orthorhombic osmium diboride by DFT-PBE -> a-axis length 2.888 Å, length of lattice vector b 4.702 Å, length of lattice vector c 4.096 Å, mass per unit volume 12.65 g/cm3, mean nearest-neighbor separation 1.940 Å, separation of the closest pair of atoms 1.821 Å; vs expt.: a = 2.873 Å (powder XRD, on the paper's own axes), density 12.83 g/cm³ (orthorhombic, theoretical density)
rhombohedral InAlPSb in R3m, phosphorus-site arsenic, site fraction 1/7 by DFT-PBEsol -> a-axis length 4.227 Å, length of lattice vector c 21.11 Å, average of the 4 shortest interatomic distances from the doping site 2.599 Å, atomic volume change ΔΩ/Ω_0 0.817 %
monoclinic Nb2CN in C2/m by DFT-PBE -> a-axis length 10.45 Å, length of lattice vector b 3.146 Å, length of lattice vector c 5.477 Å, mass per unit volume 7.942 g/cm3, mean nearest-neighbor separation 2.207 Å, lattice parameter β (conventional cell) 100.3 °
indium monobismuthide, film with its surfaces parallel to the (100) planes, ~10 Å thick by DFT-PBE -> a-axis length 4.949 Å, length of lattice vector b 5.083 Å, mean nearest-neighbor separation 3.165 Å, vertical distance between the top and bottom atoms 7.341 Å